Simulation summary

| crystal | space group | system | lab value | theory | calculated lowest direct bandgap [eV] |
|---|---|---|---|---|---|
| FLi | - | under 5 GPa | FLi (Fm-3m) at ambient pressure: band gap 13.6 eV (direct) | WC | 9.302 |
| AsGaInP | Cm | +0.75% [010] uniaxial strain | - | PBE0@PBE | 1.792 |
| GaAl2As3 | P3m1 | - | - | PBEsol0 | 2.556 |
| CsH4Rb3 | Pm-3m | [110] axis strained by +1.5%, remaining dimensions unchanged | - | GGA-PBE | 2.486 |
| Pb2ZrTiO6 | P4mm | - | - | PBEsol0 | 4.055 |
| tetragonal OSn | - | +3.6% biaxial strain in (001), no Poisson relaxation | unstrained OSn (P4/nmm): smallest direct gap 2.27 eV | LAK | 2.404 |
| Ga3InO6 | Cm | at 2.5 GPa | In0.5Ga1.5O3 (alloy, monoclinic beta-Ga2O3 type (dominant), C2/m): band gap 4.55 eV (film) | HSE06@PBE | 3.473 |
| Li4BaN2 | I41/amd | +1% biaxial strain in the (110) plane | - | LDA | 1.047 |
| HfZrO4 | - | sheet, +1% uniaxial strain in its plane, at right angles to a shortest lattice vector | - | HSE06@PBE | 6.710 |
| BSb | - | sheet | - | GGA-PBEsol | 0.339 |
| AgInSTe | I212121 | [010] axis strained by -2.25%, remaining dimensions unchanged | - | GGA-PBEsol | 0.189 |
| C2GeSi | P3m1 | - | - | GW (G₀W₀@PBE) | 3.988 |
| AgCl | P63mc | - | AgCl (Fm-3m): smallest direct gap 5.15 eV (single crystal, direct transition at zone centre) | GW (G₀W₀@LDA) | 2.936 |
| O3Sc2 | P-3m1 | - | O3Sc2 (Ia-3): band gap 5.9 eV (single crystal) | r²SCAN | 4.389 |
| NbO10Ta3 | Pm | under +1.5% shear between [100] and [001] | - | HSE06@PBE | 4.694 |
| CdSSeZn | P3m1 | - | Cd0.5Zn0.5S0.5Se0.5 (wurtzite, P63mc): band gap 2.43 eV (film, 300 K, optical transmission) | GLLB-SC | 1.552 |